Simulation summary

- AgBaSe$_{3}$Y (space group Cmcm): DD-RSH-CAM with spin-orbit coupling theoretical band gap 2.28 eV
- Ni$_{2}$O$_{9}$V$_{4}$ (space group P$\bar{3}$c1): hybrid DFT (HSE06) theoretical band gap 0.55 eV
- Li$_{2}$O$_{7}$Si$_{3}$ (space group Pbcm): hybrid DFT (HSE06) theoretical band gap 7.22 eV
- Au$_{2}$O$_{10}$Se$_{3}$ (space group Cmc2$_{1}$): hybrid DFT (HSE06) theoretical band gap 2.67 eV
- Be$_{2}$Te$_{3}$Zn (space group Cc): DFT (r2SCAN) theoretical band gap 2.39 eV
- OSb$_{31}$Si$_{16}$Zn$_{16}$ (space group C2): HSEsol theoretical band gap 0.00 eV
- SrHgS2 (space group C2/m): HSEsol theoretical band gap 3.09 eV
- AgCdInS$_{3}$ (space group P2$_{1}$): hybrid DFT (HSE06) theoretical band gap 1.73 eV
- Al$_{3}$Rh$_{2}$Sr (space group Cmcm): DFT (r2SCAN) theoretical band gap 0.00 eV
- Ag$_{16}$Ge$_{7}$O$_{24}$Si (space group P1): hybrid DFT (HSE06) theoretical band gap 1.57 eV
- BiGeTe$_{3}$ (space group P$\bar{3}$1m): HSEsol theoretical band gap 0.75 eV
- AlBr$_{8}$Ta (space group Cmcm): an optimally tuned hybrid with spin-orbit coupling theoretical band gap 4.48 eV
- Ca$_{2}$IP (space group R$\bar{3}$m): DD-RSH-CAM with spin-orbit coupling theoretical band gap 2.89 eV
- Bi$_{15}$Mg$_{32}$O$_{72}$P (space group P3): hybrid DFT (HSE06) theoretical band gap 2.62 eV
- CdCu$_{2}$PbSSe$_{3}$ (space group Cm): hybrid DFT (HSE06) theoretical band gap 0.00 eV
- AsKSe$_{2}$ (space group Cc): hybrid DFT (HSE06) theoretical band gap 2.29 eV
- Ge$_{2}$HoMn$_{6}$Sn$_{4}$ (space group P6/mmm): DFT (r2SCAN) (remark: 4f levels left out) theoretical band gap 0.00 eV
- Ga$_{2}$MgN$_{4}$Si (space group I$\bar{4}$2m): HSE06+D3 theoretical band gap 4.41 eV
- CrO$_{40}$S$_{8}$Ti$_{7}$ (space group P1): hybrid DFT (HSE06) theoretical band gap 2.38 eV
- BPS$_{4}$ (space group I222): r2SCAN+rVV10 theoretical band gap 2.24 eV; vs expt.: BPS4 (alloy, Ibam): band gap 3.3 eV (UV-vis-NIR spectroscopy)
- BaPt2SnBi (space group P21/m): r2SCAN+rVV10 theoretical band gap 0.00 eV
- O$_{8}$SnTi$_{3}$ (space group Cmmm): DD-r2SCANH with spin-orbit coupling theoretical band gap 3.65 eV
- SeTe$_{2}$Zn$_{3}$ (space group Cc): hybrid DFT (HSE06) theoretical band gap 2.16 eV
- Cd$_{2}$Cl$_{5}$Rb (space group Cmcm): hybrid DFT (HSE06) theoretical band gap 4.21 eV